Simulation summary

According to r²SCANh, PbSc<sub>2</sub>Se<sub>4</sub> (Pnma) (at the lattice parameters of Sc<sub>2</sub>PbS<sub>4</sub>) has a calculated E<sub>g</sub> of 1.98 eV. At the GGA-PBE level, O<sub>3</sub>PrTi (R-3c) (under biaxial strain of +2% in the (0001) plane, other dimensions fixed) shows a calculated E<sub>g</sub> of 0.00 eV. According to DFT-LDA, PtS<sub>2</sub>Se<sub>2</sub>Ti (P-3m1) (+2% equibiaxial strain in (0001)) has a calculated E<sub>g</sub> of 0.00 eV. At the HSE06 hybrid DFT level, CdO<sub>4</sub>SnZn (Pmc2<sub>1</sub>) shows a calculated E<sub>g</sub> of 1.99 eV. According to r2SCAN meta-GGA, CdCePd (P-62m) (at the lattice parameters of MgCePd) has a calculated E<sub>g</sub> of 0.00 eV. At the PBE+D3(BJ) level, Al<sub>2</sub>Ga<sub>3</sub>InP<sub>6</sub> (P-4m2) shows a calculated E<sub>g</sub> of 1.46 eV. Measurements on unstrained O5Ta2 (phase not stated) find a band gap of 4.0 eV. According to HSE06@PBE, O<sub>5</sub>Ta<sub>2</sub> (Pmmn) (+1% equibiaxial strain in (001)) has a calculated E<sub>g</sub> of 3.93 eV. In the lab, MoTe2 (P63/mmc) shows a band gap of 0.88 eV (2H, 300 K, infrared measurement at ambient conditions). According to r²SCAN+rVV10, 2H-MoTe2 (P63/mmc) has a calculated E<sub>g</sub> of 0.81 eV. At the GGA-PBE level, AlGaIn2S6 (P-6m2) shows a calculated E<sub>g</sub> of 0.38 eV. Experiment gives Cu2O (Pn-3m) at ambient pressure a band gap of 2.0 eV (0 K). According to HSE06 hybrid DFT, cuprite Cu<sub>2</sub>O (pressurized to 6 GPa) has a calculated E<sub>g</sub> of 2.18 eV. At the GGA-PBEsol level, AuIrNdSi<sub>3</sub> (P-6m2) shows a calculated E<sub>g</sub> of 0.00 eV. According to PBE0@PBE, Al<sub>2</sub>O<sub>6</sub>PbZr (R32) has a calculated E<sub>g</sub> of 4.38 eV. At the DFT-LDA level, Ag<sub>2</sub>CoO<sub>4</sub>Sn (C2/m) (NSP calculation) shows a calculated E<sub>g</sub> of 0.00 eV. According to r2SCAN meta-GGA, a sheet of GaSe (+1.5% uniaxial strain along a shortest lattice vector) has a calculated E<sub>g</sub> of 2.31 eV. According to WC, TaZr2C3 (I4/mmm) (on the lattice of TaZr2N3) has a calculated E<sub>g</sub> of 0.00 eV. At the PBE0 level, CdAl2SnO6 (P-3m1) (+0.75% biaxial strain in the (0001) plane) shows a calculated E<sub>g</sub> of 1.06 eV. At the GGA-PBE level, FeIrNi<sub>2</sub> (Pmm2) (pressurized to 12 GPa) shows a calculated E<sub>g</sub> of 0.00 eV. In the lab, Ca3GeO (Imma) shows an optical gap of 0.8 eV (from a Tauc plot for a direct gap, at room temperature, by diffuse reflectance, on a pressed powder). According to HSE06 hybrid DFT, Ca<sub>3</sub>GeO (Pm-3m) (at the lattice parameters of Ca<sub>3</sub>PbO) has a calculated E<sub>g</sub> of 0.65 eV. At the GGA-PBEsol level, a two-dimensional crystal of FeI<sub>2</sub> (uniaxially strained by +1% along a shortest lattice vector) shows a calculated E<sub>g</sub> of 0.00 eV. In experiments on OZn (P63mc), the band gap is 3.2 eV (bulk). At the HSE06@PBE level, B1 OZn shows a calculated E<sub>g</sub> of 2.44 eV. At the GLLB-SC level, delafossite CuInO<sub>2</sub> (R-3m) shows a calculated E<sub>g</sub> of 1.58 eV. According to revTPSS, ScNaH2F2 (R3m) has a calculated E<sub>g</sub> of 3.70 eV. According to RPBE, a two-dimensional crystal of GaI<sub>4</sub>Na has a calculated E<sub>g</sub> of 1.16 eV. According to r2SCAN meta-GGA, CGe<sub>4</sub>Si<sub>3</sub>Sn<sub>2</sub> (Imm2) (+1% equibiaxial strain in (001)) has a calculated E<sub>g</sub> of 0.00 eV. According to GGA-PBEsol, GaTa<sub>2</sub> (P6<sub>3</sub>/mmc) has a calculated E<sub>g</sub> of 0.00 eV. According to HSE06@PBE, NbO<sub>5</sub>Sb (Cc) (under biaxial strain of -2.4% in the (001) plane, other dimensions fixed) has a calculated E<sub>g</sub> of 4.20 eV. According to GGA-PBEsol, AlAs<sub>3</sub>GaIn (P3m1) (at the lattice parameters of InGaAlP<sub>3</sub>) has a calculated E<sub>g</sub> of 0.61 eV. At the HSE06 hybrid DFT level, Hf<sub>2</sub>O<sub>8</sub>TiZr (C222) (+1% equibiaxial strain in (001)) shows a calculated E<sub>g</sub> of 4.66 eV. According to HSE06 hybrid DFT, a sheet of GeSe has a calculated E<sub>g</sub> of 1.26 eV. According to DFT-LDA, S<sub>4</sub>SnV (P3m1) has a calculated E<sub>g</sub> of 0.00 eV. At the HSE06 hybrid DFT level, O<sub>7</sub>Pb<sub>3</sub>Zr<sub>2</sub> (I4/mmm) (pressurized to 12 GPa) shows a calculated E<sub>g</sub> of 2.99 eV. According to HSE06@PBE, InBAlN3 (P21) (-1.2% uniaxial strain along [010]) has a calculated E<sub>g</sub> of 3.54 eV.